Task: estimate the PBEsol+DMFT result for LiTaRuSi (space group F-43m).
Answer: maximum long-time d-shell magnetic moment in the paramagnetic phase 0.049 Bohr magnetons and largest equal-time local magnetic moment of any d shell 1.455 Bohr magnetons

Task: estimate the HSE06 result for CsCl-type RuSi (space group Pm-3m) (-2.4% uniaxial strain along [111]).
Answer: theoretical band gap 0.00 eV
Experimentally, unstrained RuSi (P213) has a band gap of 0.26 eV (electrical transport).

Task: estimate the r²SCAN result for nine-layer rhombohedral barium ruthenium trioxide (remark: without LO-TO splitting).
Answer: highest-frequency Γ mode without LO–TO splitting 645 cm^-1
In experiments on it, the highest zone-centre phonon is 625 cm⁻¹ (9-layer polytype, single crystal, 300 K, Raman scattering).

Q: What does PBE0 give for Rb2CdCl2Br2 (space group I4/mmm)?
A: The theoretical band gap is 4.78 eV.

Q: What does SevenNet-0 (machine-learned potential) give for BaYbB$_2$O$_6$ (space group No. 148)?
A: The C$_{44}$ is 16.21 GPa, the isotropic Poisson ratio (VRH) is 0.362, the aggregate compressional wave velocity V$_P$ is 3.958 km s⁻¹, the transverse sound velocity v$_t$ of the polycrystalline aggregate is 1.839 km s⁻¹ and the elastic-constant Debye temperature T$_D$ is 249.6 K.

Task: estimate the PBEsol result for Ba$_3$Sr$_3$As$_4$P$_2$ (space group No. 189).
Answer: E$_f$ -1.06 eV atom⁻¹

Q: What does PBEsol give for sodium yttrium osmium hydride (NaYOsH$_6$) (space group No. 216) (under an applied pressure of 8 GPa) (remark: without LO-TO splitting)?
A: The highest-frequency Γ mode without LO–TO splitting is 1992 cm^-1.

Task: estimate the r²SCAN result for intermetallic Ta$_3$V$_2$W (space group No. 65) (cell parameters taken from Ta$_3$Nb$_2$W).
Answer: density of states within about 0.2 eV of the Fermi energy 1.376 states/eV per atom

Q: What does PBEsol give for silver ruthenium bromide (Ag$_2$RuBr$_6$) (space group No. 225) (remark: not the ground state)?
A: The mean atomic volume is 25.5 Å³ per atom.

Task: estimate the PBEsol+D3(BJ) result for GaPSe$_4$ (space group No. 112) (under an applied pressure of 1.5 GPa).
Answer: theoretical min. direct gap 0.776 eV

Q: What does r²SCAN give for HfTiSn2C4 (space group P3m1)?
A: The lattice constant a is 3.521 Å, the unit-cell parameter c is 11.43 Å, the crystal density is 6.925 g/cc, the ⟨d$_{NN}$⟩ is 2.123 Å, the minimum first-shell distance around Hf is 2.158 Å and the longest Hf bond length in the first coordination shell is 2.170 Å.

Task: estimate the r²SCAN result for Mg7Ga (space group P-6m2).
Answer: mean atomic volume 21.4 Å³ per atom